DFT results

formula	space group	case	theory	remark	result	experiment
Föppl-structure LiO	-	+1.5% biaxial strain parallel to (0001), zero out-of-plane strain	DFT (PBEsol)	-	lowest zone-centre optic mode frequency (negative when imaginary) 131.4 cm^-1; one-third of the trace of the high-frequency dielectric tensor 3.191; long-wavelength index of refraction (isotropic average) 1.786; optical birefringence (extraordinary minus ordinary) 0.321	-
Al5 N6 Sc1	C2/m	+2% [010] uniaxial strain, lateral dimensions fixed	mBJ	-	calculated Eg (direct) 4.012 eV	-
Ni1 O6 Zn5	P3m1	biaxial ε∥ = -2%, (0001) plane	DFT (PBEsol)	-	calculated electronic band gap 0.0 eV	-
C1 Ge3	P21/m	-	DFT (r2SCAN)	-	enthalpy of formation 0.8 eV per atom	-
Ag1 Br4 Sc1	P2/m	-	DFT-LDA	-	harmonic mean of the directional hole effective masses 0.836 mₑ; Voigt–Reuss–Hill shear modulus 8.82 GPa; Young's modulus (Voigt–Reuss–Hill average) 23.22 GPa; Hill-averaged Poisson ratio 0.316	-
S2 Zr1	-	sheet, uniaxially strained by -1.5% along a shortest lattice vector	DFT-LDA	-	lowest zone-centre optic mode frequency (negative when imaginary) 160.9 cm^-1	-
Ge2SeTe	-	sheet, -1% uniaxial strain in its plane, at right angles to a shortest lattice vector	GLLB-SC	-	harmonic mean of the directional hole effective masses 0.163 mₑ	-
Ag1 Cr1 S2	C2/m	biaxial ε∥ = +2.4%, (001) plane	DFT (PBE)	-	magnetization M 0.0 μB/atom	-
Ge3 Sn5	P-43m	-	GFN1-xTB (tight binding)	-	volume per atom 30 Å³/atom	-
Bi1 Co1 Ti1	F-43m	-	DFT (PBEsol)	-	harmonic mean of the directional hole effective masses 0.667 mₑ; Voigt–Reuss–Hill shear modulus 59.84 GPa; Young's modulus (Voigt–Reuss–Hill average) 156.8 GPa; second-order elastic constant C11 247.1 GPa; second-order elastic constant C12 83.28 GPa	-
Ge1 Mo1 Si7 W3	I4mm	-	DFT (PBE)	-	lattice constant a 4.589 angstrom; unit-cell parameter c 15.84 angstrom; ρ 9.125 g/cm^3; nearest-neighbor distance averaged over all atoms 2.613 angstrom	-
O5 Ta1 V1	Pm	-	DFT (PBE)	-	volume per atom 13 Å³/atom	O5 Ta1 V1 (Pnma): volume 16.19 Å³/atom (diffraction)
Co1 Ru1	Cmcm	-	DFT (PBEsol)	-	density of states within about 0.2 eV of the Fermi energy 1.266 states/eV per atom; Voigt–Reuss–Hill shear modulus 154.2 GPa; Young's modulus (Voigt–Reuss–Hill average) 398.1 GPa; Hill-averaged Poisson ratio 0.291; isotropic aggregate VP 6.781 km s⁻¹; vt (polycrystal) 3.681 km s⁻¹	-
Ga1 Ni6 Sn1	P-6m2	biaxial ε∥ = +2.4%, (0001) plane	DFT-LDA	-	strain energy Es 13.26 meV/atom; average of the two in-plane principal stresses (tension taken as positive) 7.609 GPa	-
Ca1 O6 Sr1 Zr2	Pmm2	-	DFT (PBE)	-	volume per atom 15 Å³/atom	-
Hf1 Pt1 S4	P2/m	biaxial ε∥ = -0.75%, (100) plane	PBE+D3(BJ)	-	strain energy Es 1.143 meV/atom; average of the two in-plane principal stresses (tension taken as positive) -1.125 GPa	-
wurtzite GaP	-	biaxial ε∥ = -0.75%, (0001) plane	PET-OMAD-S (machine-learned potential)	-	volume per atom 20 Å³/atom	unstrained GaP (F-43m): volume 20.24 Å³/atom (diffraction)
simple cubic Ge	Pm-3m	-	DFT-LDA	-	bulk modulus K 81 GPa	Ge (Fd-3m): bulk modulus 77.2 GPa (isothermal)
rock-salt GaAs	Fm-3m	-	DFT (PBEsol)	-	volume per atom 19 Å³/atom	GaAs (F-43m): volume 22.59 Å³/atom (diffraction)
Pt1 S4 Sn1	P3m1	-	WC	doubtful	harmonic mean of the directional hole effective masses 1.083 mₑ	-
wurtzite AlP	-	-	HSE03	-	calculated electronic band gap 2.5 eV	AlP (F-43m): band gap 2.45 eV (300 K, indirect absorption edge)
Hf1 Mo2 N6 Zr3	P-3m1	+1% biaxial strain parallel to (11-20), zero out-of-plane strain	DFT (PBEsol)	-	density of states within about 0.4 eV of the Fermi energy 0.425 states/eV per atom; strain energy Es 4.765 meV/atom; average of the two in-plane principal stresses (tension taken as positive) 6.900 GPa	-
cubic perovskite SrSnO3	-	-	DFT-LDA	doubtful	harmonic mean of the directional hole effective masses 0.988 mₑ	-
As1 Ba1 Co2 O8 P1	R3	biaxial ε∥ = -1%, (0001) plane	DFT (PBE)	doubtful	density of states within about 0.4 eV of the Fermi energy 0.316 states/eV per atom; spin polarisation in the vicinity of the Fermi level -99.49 %	-
Nb3 Se6 Ta1	Pm	biaxial ε∥ = -1%, (001) plane	GFN1-xTB (tight binding)	-	volume per atom 18 Å³/atom	-
MnP-type NiSi	-	biaxial ε∥ = -1.5%, (001) plane	SevenNet-l3i5 (machine-learned potential)	-	strain energy Es 3.730 meV/atom; average of the two in-plane principal stresses (tension taken as positive) -3.308 GPa	-
Cu2 S3 Sc2 Se1	C2	ε_[100] = -2%, uniaxial	DFT (PBEsol)	-	volume per atom 21 Å³/atom	-
Al1 Cu1 Mo3 Nb3	R3	-	MACE-MPA-0 (machine-learned potential)	without LO-TO splitting	highest optical phonon frequency at Γ 280 cm^-1	-
In2 S1 Se1	P63mc	-	PET-OMat-S+D3(BJ) (machine-learned potential)	-	Voigt–Reuss–Hill shear modulus 14.55 GPa; Young's modulus (Voigt–Reuss–Hill average) 37.95 GPa; second-order elastic constant C11 71.53 GPa; second-order elastic constant C12 28.30 GPa; second-order elastic constant C13 16.64 GPa; second-order elastic constant C33 40.12 GPa	-
MgCdSn2O6	Pmn21	-	DFT (PBEsol)	-	volume per atom 12 Å³/atom	-
Co1 Cu2 Pd3 Sn6	P-3m1	-	DFT (PBE)	-	density of states within about 0.4 eV of the Fermi energy 0.550 states/eV per atom	-
Mn1 S2	Pa-3	-	DFT (PBEsol)	-	volume per atom 13 Å³/atom	-